Calculated properties

ZrNiAl [P63/mmc] by EAM (force field) → polycrystalline shear modulus in the Voigt-Reuss-Hill approximation 20.86 GPa, Hill Young's modulus EH 59.08 GPa, c11 144.5 GPa, c12 125.2 GPa, c13 66.38 GPa, c33 254.7 GPa
Rb3Cl2Br [P-3m1] by WC (remark: doubtful: it includes the strain energy of another functional's geometry) → formation energy from the elements -2.09 eV/atom
TaTiMo2Si4 [Pm] by r²SCAN+rVV10 → electronic density of states near the Fermi level (within about 0.2 eV) 0.447 states/eV per atom
CsBiIn2Br6 (cesium bismuth indium bromide) [R3] by PET-OMat-S (machine-learned potential) → formation energy from the elements -1.08 eV/atom
LaTiBiO6 (lanthanum titanium bismuth oxide) [P312] by HSE06 → calculated Eg 3.44 eV
Ba2HgTe2F2 [P-4m2] by SevenNet-0 (machine-learned potential) → lowest zone-center optical phonon frequency (negative if imaginary) 26.47 1/cm
beryllia [P63/m] by SCAN (remark: doubtful: it includes the strain energy of another functional's geometry) → formation energy from the elements -3.01 eV/atom [experimental value: BeO (P63mc): formation enthalpy -609.4 kJ/mol, or -3.158 eV/atom (298 K, Kubaschewski thermochemical tables)]
Mg2CdZnSe2S2 [Cm] by r²SCAN+D3(BJ)-ATM → electron effective mass 0.20 m0